* NiZnSiO₄ in Cmcm: hybrid DFT (HSE06) calculated E_gap 4.5 eV
* TaRb₂Br₆ in Fm-3m: hybrid DFT (HSE06) calculated E_gap 1.1 eV
* Mn₄Ce₄O₁₁ in Pm: hybrid DFT (HSE06) calculated E_gap 1.8 eV
* Sn₃AgK₃Se₈ in P4/nbm: hybrid DFT (HSE06) calculated E_gap 2.0 eV [observed: band gap = 1.8 eV]